Computed values

Within DFT-r2SCAN, tetragonal TaTi (No. 129) (periodic 2/2 multilayer) is found to have a calculated band gap of 0.0 eV.
trigonal Cs₃RbK₂BiAs (No. 156) (periodic 2/2 multilayer) was studied in DFT-PBEsol, where its atomic volume equals 46 Å^3/atom.
HfTaO4 (P2/m) was studied in r2SCAN+D3(BJ), where its lattice parameter a equals 4.330 Å, its unit-cell edge length b equals 3.176 Å, its unit-cell edge length c equals 5.536 Å, its calculated density equals 9.239 g cm⁻³, its average nearest-neighbor distance equals 2.065 Å and its β (conventional cell) equals 90.92 degrees.
cubic TmCd₃ (No. 221) was studied in PBEsol+SOC, where its average DOS within approximately ±0.4 eV of the Fermi level equals 2.338 states/eV per atom, its largest on-site spin moment equals 1.126 μ_B and its maximum magnitude of the site-projected orbital moment equals 2.268 μ_B.
Within DFT-HSE06, a sheet of Mn2Ga2Se5 (two layers, parallel, Se over Se) (remark: doubtful) is found to have a calculated band gap of 0.5 eV.
monoclinic ordered Ti₃Ta₀.₅Nb₀.₅ (No. 11) (periodic 2/2 multilayer) was studied in DFT-r2SCAN, where its average distance from Nb to its 12 nearest neighbors equals 2.928 Å and its average distance from Ta to its 12 nearest neighbors equals 2.919 Å.
tetragonal ordered K₀.₅Rb₀.₅CuC₂ (No. 123) (periodic 2/2 multilayer) was studied in DFT-HSE06 (remark: doubtful), where its CBM effective mass equals 0.67 m_e.
fluorite-type PtAl₂ (No. 225) was studied in DFT (LDA), where its calculated band gap equals 0.0 eV. In experiments on it, the band gap is 0 eV (a metal, no gap).
Within DFT-PBEsol, monoclinic ordered CaSn₂Se₁.₅S₁.₅ (No. 13) (periodic 2/2 multilayer) is found to have a heat of formation of -1.0 eV/atom.
Within DFT-PBEsol, cubic MoPt₃ (No. 221) is found to have a net magnetic moment μ of 0.4 Bohr magnetons per atom.
Within DFT-HSE06, MgZnC (P4/mmm) (2 + 2 superlattice) is found to have a strong-absorption onset (α = 10 μm⁻¹) of 2.868 eV, an optical reflectance for 589 nm light of 26.77 %, an index of refraction at 589 nm of 3.131, an Im(ñ) at 589 nm of 0.194, an index of refraction at 193 nm of 2.747 and an Im(ñ) at 193 nm of 2.064.
Within rev-vdW-DF2, hexagonal ordered GaSe₀.₅S₀.₅ (No. 186) is found to have a hole eff. mass (directional harmonic avg.) of 0.309 m_e.
Within DFT-PBEsol, PtMn2Ni2 (P4/n) (2 + 2 superlattice) is found to have a heat of formation of -0.1 eV/atom.
Within DFT-PBEsol, TiPdNiAl (F-43m) is found to have an average DOS within approximately ±0.4 eV of the Fermi level of 0.775 states/eV per atom.
Within MS-B86bl, a sheet of Ni3GeTe2 (two layers, parallel, Te over Te) is found to have an average DOS within approximately ±0.2 eV of the Fermi level of 0.514 states/eV per atom.
Within SevenNet-0 (machine-learned potential), SrMgNiPdSi2 (P2/c) (2 + 2 superlattice) is found to have an isotropic shear modulus μ (Hill approximation) of 25.98 GPa, a Young's modulus (Voigt–Reuss–Hill average) of 70.11 GPa, a Poisson's ratio (Voigt–Reuss–Hill average) of 0.349, a longitudinal sound velocity v_l (polycrystalline) of 4.764 km s⁻¹, a v_t (polycrystal) of 2.292 km s⁻¹ and a Debye temperature derived from elastic moduli of 289.3 K.
Within DFT-PBEsol, Ir3PtCoNi (Pc) (2 + 2 superlattice) is found to have an average DOS within approximately ±0.4 eV of the Fermi level of 1.260 states/eV per atom, an electron spin polarization in an energy window around E_F of -20.42 % and a largest on-site spin moment of 1.936 μ_B.
orthorhombic Zr₂Ti₂IrCu (No. 25) (periodic 2/2 multilayer) was studied in DFT-PBEsol, where its atomic volume equals 17 Å^3/atom.
orthorhombic WPt (No. 51) was studied in RPA@r2SCAN, where its heat of formation equals -0.3 eV/atom.
alpha-cristobalite GeO₂ was studied in DFT-r2SCAN, where its atomic volume equals 15 Å^3/atom. In experiments on GeO2 (P42/mnm), the volume is 9.21 Å³/atom (diffraction).
tetragonal ordered MnAl₀.₅In₀.₂₅Ga₀.₂₅ (No. 123) (periodic 1/1 multilayer) was studied in DFT-HSE06, where its calculated band gap equals 0.0 eV.
rhombohedral ScNbN₂ (No. 160) was studied in WC (remark: doubtful: the gap is so narrow that the bands may be crossed or inverted), where its calculated band gap equals 0.1 eV.
cubic ZrS₂ (No. 225) was studied in LAK, where its strong-absorption onset (α = 10 μm⁻¹) equals 1.655 eV, its optical reflectance for 589 nm light equals 35.15 %, its index of refraction at 589 nm equals 3.660, its Im(ñ) at 589 nm equals 0.926, its index of refraction at 193 nm equals 1.036 and its Im(ñ) at 193 nm equals 2.204. As measured, ZrS2 (P-3m1) has a refractive index of 3.14 (at 589 nm, middle principal value).
Within DFT-HSE06, Y2Pt2NiPdIn2 (P3m1) (2 + 2 superlattice) is found to have an average DOS within approximately ±0.4 eV of the Fermi level of 0.455 states/eV per atom.
tetragonal CuHg₂BSe₂S₂ (No. 81) (periodic 2/2 multilayer) was studied in DFT-r2SCAN, where its heat of formation equals -0.3 eV/atom.
tetragonal Ta₄W₂TiAl (No. 123) (periodic 1/1 multilayer) was studied in EAM (force field) (remark: doubtful: it relaxed to a cell whose proportions differ from the given one's by over 8%), where its isotropic shear modulus μ (Hill approximation) equals 66.03 GPa, its Young's modulus (Voigt–Reuss–Hill average) equals 175.5 GPa, its c11 equals 230.3 GPa, its c12 equals 135.4 GPa, its c13 equals 146.5 GPa and its c33 equals 220.7 GPa.
monoclinic W₄B₃C₃ (No. 12) (periodic 2/2 multilayer) was studied in DFT-r2SCAN, where its atomic volume equals 10 Å^3/atom.
Within DFT-HSE06, monoclinic KInSb (No. 12) is found to have a heat of formation of -0.4 eV/atom.
Within SCAN, Hf4C (Pm-3m) (remark: doubtful: it includes the strain energy of another functional's geometry) is found to have a heat of formation of -0.3 eV/atom.
tetragonal HfTaMn₂ (No. 123) was studied in DFT-r2SCAN (remark: doubtful: two programs disagree under PBEsol), where its index of refraction at 589 nm equals 4.786, its Im(ñ) at 589 nm equals 2.680 and its Im(ñ) at 193 nm equals 2.941.
AlB2-type CaSi₂ (No. 191) was studied in AM05, where its calculated band gap equals 0.0 eV. Measurements on CaSi2 (Cc type, tetragonal) find a band gap of 0 eV (a metal, no gap).
Within PET-OMat-S (machine-learned potential), cubic NbCoSi (No. 216) is found to have an atomic volume of 15 Å^3/atom.